Computed values

Crystal & Symmetry & Case & Functional & Remark & Result & observed \\
\hline
monoclinic zirconium chloride ZrCl$_4$ & P2/c, monoclinic & keeping the SnCl$_4$ lattice & PBE+D3(BJ) & - & low-frequency dielectric constant 6.2 & - \\
rhombohedral strontium lanthanum tantalum oxide Sr$_2$LaTaO$_6$ & R$\bar{3}$, rhombohedral & - & DFT-PBEsol & - & elastic modulus C$_{33}$ 184.4 GPa; elastic modulus C$_{44}$ 33.51 GPa; Poisson's ratio from the Hill-averaged bulk and shear moduli 0.344; aggregate compressional wave velocity V$_P$ 5.388 km s⁻¹; transverse elastic wave velocity in the polycrystal 2.625 km s⁻¹; θ$_D$ from elastic constants 355.4 K & - \\
monoclinic Pt$_7$NiGe$_2$Si$_6$ & Pm, monoclinic & under uniaxial strain of +1.6% in the [100] direction, other dimensions fixed & DFT-PBE & - & electronic density of states near the Fermi level (within about 0.4 eV) 0.267 states/eV per atom & - \\
Ba2YNbO6 & Fm-3m & - & GW (G0W0@PBEsol) & - & calculated minimum vertical band gap 4.466 eV & band gap 3.8 eV (powder, diffuse reflectance) \\
cubic intermetallic TiTaRuCu & F$\bar{4}$3m, cubic & P = 6 GPa & DFT-PBE & - & electronic density of states near the Fermi level (within about 0.2 eV) 0.776 states/eV per atom; average v$_F$ 2.684 10⁵ m/s & - \\
cubic RbCaF$_3$ & - & - & DFT (r2SCAN) & - & ρ 3.441 g/cc; ⟨d$_{NN}$⟩ 2.409 Å; cell parameter a 4.450 Å; mean distance d$_{avg}$ of the 6 nearest atoms from the Ca site 2.225 Å & density 3.429 g/cm³ (cubic perovskite, 298 K, X-ray density), a = 4.452 Å (cubic perovskite, X-ray powder diffraction) \\
ScGaN2 & R-3m & - & BLYP & doubtful: it includes the strain energy of another functional's geometry & ΔH$_f$ -0.84 eV/atom & - \\
Bi2FeAlO6 & C2/m & at 2 GPa & AM05 & doubtful & largest on-site spin moment 2.250 μ_B & - \\
B2NP & P-6m2 & - & DFT (LDA) & - & calculated minimum vertical band gap 0.432 eV & - \\
hexagonal intermetallic RuIr & P$\bar{6}$m2, hexagonal & -3% biaxial strain parallel to (0001) & DFT-PBEsol & - & electronic density of states near the Fermi level (within about 0.2 eV) 0.880 states/eV per atom; average v$_F$ 5.972 10⁵ m/s; ΔE vs. the undeformed cell 67.85 meV atom⁻¹; half-trace of the in-plane stress tensor (compression negative) -28.06 GPa & - \\
monoclinic Ga$_3$Al$_2$AsSb$_4$ & Cm, monoclinic & - & DFT-PBEsol & - & shortest As nearest-neighbour distance 2.471 Å; maximum first-shell As–neighbour separation r$_{max}$ 2.528 Å & - \\
trigonal hafnium tin sulfide HfSnS$_4$ & P$\bar{3}$m1, trigonal & +1.6% uniaxial deformation along [11$\bar{2}$0] & PET-OMAD-S+D3(BJ) (machine-learned potential) & - & cell volume per atom 20.9 Å³/atom & - \\
hafnium zirconium tantalum selenide Hf$_2$ZrTaSe$_8$ & - & freestanding sheet, +0.5% in-plane uniaxial strain perpendicular to the shortest lattice vector & DFT-PBEsol & - & electronic density of states near the Fermi level (within about 0.2 eV) 0.312 states/eV per atom; ΔE vs. the undeformed cell 0.222 meV atom⁻¹; σ$_{2D}$ (uniaxial, tensile positive) 0.352 N/m & - \\
hexagonal Li$_6$CSe & P$\bar{6}$m2, hexagonal & P = 6 GPa & PBE+D3(BJ) & - & calculated band gap 0.00 eV & - \\
hexagonal intermetallic CaAl$_2$ & P6/mmm, hexagonal & initially P6/mmm & DFT (r2SCAN) & - & electronic density of states near the Fermi level (within about 0.2 eV) 0.419 states/eV per atom; average v$_F$ 7.782 10⁵ m/s & - \\
fcc Ca & - & - & PET-OMat-S (machine-learned potential) & - & compression modulus 17 GPa & bulk modulus 17.2 GPa \\